Simulation summary

Task: estimate the rev-vdW-DF2 result for tetragonal PbSnO2 (space group P4mm) (+1.5% strain applied along the [110] axis) (remark: doubtful).
Answer: hole mass (harmonic mean over directions) 2.009 m_e

Task: estimate the HSE06@PBE result for hexagonal Sr6GaP5 (space group P63/mcm).
Answer: calculated smallest direct gap 1.749 eV

Q: What does DFT-LDA give for trigonal Os2Se3Te (space group P3m1)?
A: The density of states within about 0.2 eV of the Fermi level is 0.777 states/eV per atom.

Q: What does DFT (PBE) give for monoclinic YTaO4 (space group P21/c)?
A: The energy of formation is -3.27 eV/atom.
In the lab, YTaO4 (M' monoclinic, P2/c) shows a formation enthalpy of -2067 kJ/mol (powder, 298 K, oxide melt solution calorimetry with literature oxide enthalpies).

Q: What does DFT (PBE) give for Heusler CuNi2Sn?
A: The density of states within about 0.2 eV of the Fermi level is 0.560 states/eV per atom and the mean Fermi velocity is 6.088 10⁵ m/s.

Q: What does DFT (PBEsol) give for orthorhombic AgCu5Sn2 (space group Pmm2) (+0.8% equibiaxial strain in (001))?
A: The density of states within about 0.2 eV of the Fermi level is 0.245 states/eV per atom and the mean in-plane stress, positive in tension is 1.257 GPa.

Q: What does DFT-LDA give for monoclinic ZrTi2N3 (space group C2/m) (Immm ordered phase)?
A: The volume is 10.0 Å³/atom.

Q: What does PBE+D3(BJ) give for β-InSe?
A: The volume is 29.5 Å³/atom.